First-principles data

Within MACE-MPA-0 (machine-learned potential), AlAsGaInP2 (Cm) is found to have a polycrystalline longitudinal elastic wave velocity vl of 5.380 km/s, a polycrystalline shear wave velocity of 2.882 km/s and a Debye temperature from elastic wave velocities of 334.5 K.

In experiments on WO3 (phase not stated), the Debye temperature is 380 K (1 to 55 K, calorimetric, heat capacity). Within DFT-PBEsol, WO3 (Pm-3m) is found to have a polycrystalline longitudinal elastic wave velocity vl of 7.764 km/s, a polycrystalline shear wave velocity of 4.334 km/s and a Debye temperature from elastic wave velocities of 600.1 K.

Within DFT-PBE, Ga2S2Te (P1) is found to have a polycrystalline longitudinal elastic wave velocity vl of 3.455 km/s, a polycrystalline shear wave velocity of 2.000 km/s and a Debye temperature from elastic wave velocities of 220.3 K.

Mg3Se4Zn (P-43m) was studied in DFT-PBE, where its polycrystalline longitudinal elastic wave velocity vl equals 4.467 km/s, its polycrystalline shear wave velocity equals 2.243 km/s and its Debye temperature from elastic wave velocities equals 252.6 K.

Within PET-OMAD-S (machine-learned potential), B2 RuAl (Pm-3m) is found to have a polycrystalline longitudinal elastic wave velocity vl of 6.447 km/s, a polycrystalline shear wave velocity of 3.493 km/s and a Debye temperature from elastic wave velocities of 491.6 K.

rocksalt CSc (Fm-3m) was studied in MACE-MPA-0 (machine-learned potential), where its polycrystalline longitudinal elastic wave velocity vl equals 7.538 km/s, its polycrystalline shear wave velocity equals 3.732 km/s and its Debye temperature from elastic wave velocities equals 532.6 K.

As measured, Ti (P63/mmc) has a transverse speed of sound of 3.12 km/s and a Debye temperature of 420 K (compiled low-temperature limit). As measured, Ti (phase not stated) has a longitudinal speed of sound of 6070 m/s (polycrystal, 293 K, isotropic, unbounded solid). Ti (Fm-3m) was studied in MEAM (force field), where its polycrystalline longitudinal elastic wave velocity vl equals 6.159 km/s, its polycrystalline shear wave velocity equals 3.216 km/s and its Debye temperature from elastic wave velocities equals 411.5 K.

AlF3 (R-3m) was studied in PET-MAD-S 1.6 (machine-learned potential), where its polycrystalline longitudinal elastic wave velocity vl equals 8.800 km/s, its polycrystalline shear wave velocity equals 5.068 km/s and its Debye temperature from elastic wave velocities equals 739.0 K.

antiperovskite Sr3SnO (Pm-3m) was studied in DFT-PBE (remark: doubtful), where its polycrystalline longitudinal elastic wave velocity vl equals 4.370 km/s, its polycrystalline shear wave velocity equals 2.709 km/s and its Debye temperature from elastic wave velocities equals 293.6 K.

Within PET-OMat-S (machine-learned potential), AlAsIn3Sb3 (R3m) is found to have a polycrystalline longitudinal elastic wave velocity vl of 3.737 km/s, a polycrystalline shear wave velocity of 2.068 km/s and a Debye temperature from elastic wave velocities of 213.8 K.

Within PET-MAD-S 1.6 (machine-learned potential), Al4As3In2P2Sb (Cm) is found to have a polycrystalline longitudinal elastic wave velocity vl of 5.096 km/s, a polycrystalline shear wave velocity of 2.851 km/s and a Debye temperature from elastic wave velocities of 324.0 K.

In the lab, SiC (F-43m) shows a longitudinal speed of sound of 11.2 km/s (cubic) and a Debye temperature of 1200 K (3C). In the lab, SiC (phase not stated) shows a transverse speed of sound of 7.27 km/s (approximate). 3C-SiC (F-43m) was studied in DFT (LDA), where its polycrystalline longitudinal elastic wave velocity vl equals 12.26 km/s, its polycrystalline shear wave velocity equals 7.793 km/s and its Debye temperature from elastic wave velocities equals 1181 K.